With r2SCAN+D4, we obtain for the (010) face of AlIn2F6 in C2/m (film thickness 10.8 Å) a computed band gap Eg of 0.00 eV.
With HISS, we obtain for GaB2P3 in Imm2 a computed band gap Eg of 1.51 eV.
With PBEsol+DMFT, we obtain for a 2D form of V2NiSe6 in C2/m (1L) a computed band gap Eg of 0.00 eV.
Calculations on Rb2AsOF5 in I4mm with r2SCAN+D3(BJ) yield a computed band gap Eg of 4.24 eV.
In experiments on WNiO4 (P2/c), the optical gap is 3.0 eV (from a Tauc plot that assumes an indirect gap, at room temperature, by optical absorption, on a platelet of compacted powder). Calculations on WNiO4 in P21/c with hybrid DFT (HSE06) yield a computed band gap Eg of 1.21 eV.
With r2SCAN+D3(BJ), we obtain for the (010) face of HfY2MgO6 in P21/c (film thickness 5.7 Å) a computed band gap Eg of 3.63 eV.
Calculations on Ni2CoV2Si4 in P3m1 with r2SCAN+rVV10 yield a computed band gap Eg of 0.00 eV.
With HISS, we obtain for NbRb3S2Te2 in Fmm2 a computed band gap Eg of 2.53 eV.
With HISS, we obtain for the (010) face of GdSi in Pnma (film thickness 5.8 Å) a computed band gap Eg of 0.00 eV.
With hybrid DFT (HSE06), we obtain for SnGe3Te4 in Cmc21 a computed band gap Eg of 0.37 eV.
With hybrid DFT (HSE06), we obtain for the (0001) face of Al2YbGe2 in P-3m1 (film thickness 20.2 Å) a computed band gap Eg of 0.00 eV.
Calculations on the (100) surface of Ti2Co2Pd in P4/mbm (13.5 Å film) with DFT (PBEsol) yield a computed band gap Eg of 0.00 eV.
Calculations on TlEr in Pm-3m with MS0 yield a computed band gap Eg of 0.00 eV.
Calculations on the (110) face of AlNiGe in F-43m (film thickness 9.9 Å) with hybrid DFT (HSE06) yield a computed band gap Eg of 0.00 eV.
Calculations on Co3FeGe in Cmcm with hybrid DFT (HSE06) yield a computed band gap Eg of 0.00 eV.
Calculations on Ga2Ni4TiSc in Amm2 with DFT (r2SCAN) yield a computed band gap Eg of 0.00 eV.
In the lab, GaAs (phase not stated) shows a band gap of 1.5 eV (p-type, from I-V curves on (110) surface, scanning tunneling spectroscopy). Calculations on GaAs in P42/mnm with hybrid DFT (HSE06) yield a computed band gap Eg of 1.32 eV.
With HSE03, we obtain for InGa3N2As2 in P3m1 a computed band gap Eg of 0.00 eV.
Calculations on the (001) face of Ti6C2O in P42/mnm (film thickness 13.7 Å) with r2SCAN+D3(BJ)-ATM yield a computed band gap Eg of 0.00 eV.
Calculations on the (010) surface of ZrTi5C6 in C2/m (9.3 Å film) with DFT (r2SCAN) yield a computed band gap Eg of 0.00 eV.
With hybrid DFT (HSE06), we obtain for the (010) surface of CuBSSe in Cc (3.6 Å film) a computed band gap Eg of 2.80 eV.
With DFT (PBEsol), we obtain for V4Hf4SiGe3 in Amm2 (remark: doubtful: it relaxed to a cell whose proportions differ from the given one's by over 8%) a computed band gap Eg of 0.00 eV.
With AM05, we obtain for the (001) surface of Ta6W5Ru in Immm (20.3 Å film) a computed band gap Eg of 0.00 eV.
Calculations on the (010) face of Cu2NiTi in P21/m (film thickness 7.5 Å) with DFT (LDA) yield a computed band gap Eg of 0.00 eV.
With hybrid DFT (HSE06), we obtain for a (100)-oriented slab of PdZr2H2 (thickness ≈ 8 Å) a computed band gap Eg of 0.00 eV.
With DFT (PBEsol), we obtain for PdFe3Ti4 in P4/mmm a computed band gap Eg of 0.00 eV.
With N12, we obtain for TlPO3 in P21/c a computed band gap Eg of 4.04 eV.
With DFT (PBEsol), we obtain for the (010) face of Au3YCa2 in Cmmm (film thickness 15.2 Å) a computed band gap Eg of 0.00 eV.
Calculations on BaAg2SnS3Te in P1 with hybrid DFT (HSE06) yield a computed band gap Eg of 1.34 eV.
With HISS, we obtain for the (100) face of Ni3Sr2 in Immm (film thickness 6.3 Å) a computed band gap Eg of 0.00 eV.
Calculations on CrFrSe2 in R3m with hybrid DFT (HSE06) yield a computed band gap Eg of 1.50 eV.
With AM05, we obtain for Mo10W4NbTa in P4/mmm a computed band gap Eg of 0.00 eV.